First-principles data

Q: What does r2SCAN give for KNbS2 (P-6m2)?
A: The elastic constant C13 is 32.39 GPa, the elastic constant C33 is 166.3 GPa, the elastic constant C44 is 43.21 GPa, the Poisson's ratio (Hill average) is 0.238, the longitudinal speed of sound in a polycrystal is 5.934 km/s and the transverse speed of sound in a polycrystal is 3.481 km/s.

Experiment gives unstrained InV3 (A15, Pm-3n) a band gap of 0 eV (a metal, no gap).
Q: What does HISS+SOC give for InV₃ (Cmcm) (on the lattice of V3Al)?
A: The computed band gap is 0.00 eV.

Q: What does r2SCAN give for PtCaO₃ (P6₃mc)?
A: The computed smallest direct gap is 2.375 eV.

Task: estimate the TASK result for vacancy-ordered double perovskite Rb₂SeBr₆ (Fm3̄m) (+1.2% uniaxial strain along [111]).
Answer: hole mass (harmonic mean over directions) 2.255 m_e

When MgGeN2 (Pna21) is measured, the band gap is 4.28 eV (film, optical transmittance).
Task: estimate the PBEsol result for MgGeN₂ (Cm).
Answer: computed smallest direct gap 1.413 eV

Q: What does r2SCAN give for Sn₂PbS₃ (P3̄m1) (on the lattice of PbSn2Se3) (remark: without LO-TO splitting)?
A: The highest zone-center phonon frequency is 209 cm⁻¹.

Q: What does r2SCAN give for Pd2Pt2Al (I4/mmm) (+3% uniaxial strain along [100]) (remark: doubtful)?
A: The energy relative to the unstrained cell is 4.502 meV/atom.

Task: estimate the CHGNet 0.3.0 (machine-learned potential) result for Ca₂OS (Pmmn) (remark: without LO-TO splitting).
Answer: highest zone-center phonon frequency 359 cm⁻¹

Q: What does PET-OMat-S (machine-learned potential) give for CoRu₅Ta₂ (P4/mmm)?
A: The elastic constant C44 is 153.0 GPa, the Poisson's ratio (Hill average) is 0.325, the longitudinal speed of sound in a polycrystal is 5.473 km/s, the transverse speed of sound in a polycrystal is 2.789 km/s and the elastic Debye temperature is 382.6 K.

Q: What does LDA give for AlTi₂N (P6₃/mmc) (-1.6% uniaxial strain along [0001])?
A: The density of states within about 0.2 eV of the Fermi level is 0.457 states/eV per atom.

Task: estimate the PET-OMat-S (machine-learned potential) result for Au₂Lu (P6/mmm).
Answer: lowest optical phonon at the zone centre (negative if imaginary) 44.14 cm⁻¹

Q: What does PBEsol give for HgSn₄S₅ (R3̄m)?
A: The formation energy is -0.37 eV per atom.